We ran HSE06 on the barium hafnium sulfide BaHfS3 in Cmmm and found that its cell volume per atom is 25.0 Å³ per atom. When Y3Pd2Zn intermetallic in P4/mmm is calculated with r2SCAN, the cell volume per atom is 21.8 Å³ per atom. When tetragonal YC2 in I4/mmm (+1% biaxial strain in the (001) plane) is calculated with rSCAN, the cell volume per atom is 14.1 Å³ per atom. Experiment gives unstrained YC2 (I4/mmm) a volume of 13.95 Å³/atom (diffraction). We ran optPBE-vdW on the potassium sulfide KS in P63/mmc and found that its cell volume per atom is 30.3 Å³ per atom. We ran LDA on the barium scandium vanadium oxide Ba2ScVO6 in Fm-3m and found that its cell volume per atom is 12.5 Å³ per atom. When GeSi7 in P-4m2 (ε_[001] = -3%, uniaxial) is calculated with PET-OMAD-S (machine-learned potential), the cell volume per atom is 20.1 Å³ per atom. We ran r2SCAN0 on the bismuth vanadium oxide BiVO4 in C2/m and found that its cell volume per atom is 15.4 Å³ per atom. As measured, BiVO4 (Pbcn) has a volume of 13.44 Å³/atom (diffraction). We ran optPBE-vdW on AgScSSe in Cm (under biaxial strain of -1% in the (010) plane) and found that its cell volume per atom is 21.1 Å³ per atom. When Ti2NbAl9 in P-3m1 is calculated with LDA, the cell volume per atom is 15.0 Å³ per atom. When NaHS in P21/m is calculated with PET-OMat-S (machine-learned potential), the cell volume per atom is 17.5 Å³ per atom. When the zirconium titanium nitride ZrTi3N2 in Imma (at 8 GPa) is calculated with AM05, the cell volume per atom is 12.6 Å³ per atom. When the zinc silicide Zn3Si in Cmmm is calculated with PBEsol, the cell volume per atom is 14.4 Å³ per atom. We ran PBEsol on MgSe in P42/mnm and found that its cell volume per atom is 27.3 Å³ per atom. We ran LDA on half-Heusler HfPdSn in F-43m and found that its cell volume per atom is 20.1 Å³ per atom. As measured, it has a volume of 20.83 Å³/atom (diffraction). When Zr3MoRu2 intermetallic in P4/mmm is calculated with PBEsol, the cell volume per atom is 17.3 Å³ per atom. When In4S5Te in C2/m is calculated with MACE-MPA-0 (machine-learned potential), the cell volume per atom is 25.5 Å³ per atom. We ran optB88-vdW on the molybdenum tungsten oxide MoWO4 in P4/mmm (remark: doubtful: a missing or small moment may come from starting with too little spin, or none) and found that its cell volume per atom is 10.0 Å³ per atom. We ran PBEsol on YGaSi2O7 in C2 and found that its cell volume per atom is 11.4 Å³ per atom. When NaKSeO4 in I-4 is calculated with MS-B86bl, the cell volume per atom is 22.2 Å³ per atom. We ran SCAN on MgHfN2 in R-3m and found that its cell volume per atom is 11.0 Å³ per atom. When Mg2STe in I-42d (at 1 GPa) is calculated with HSE06, the cell volume per atom is 27.0 Å³ per atom. When the titanium carbide Ti2C in P-3m1 is calculated with HSE06, the cell volume per atom is 13.1 Å³ per atom. When MgPtCuTl in F-43m is calculated with PBEsol+SOC, the cell volume per atom is 16.5 Å³ per atom. When AgAl4 intermetallic in R-3m is calculated with LDA, the cell volume per atom is 15.9 Å³ per atom.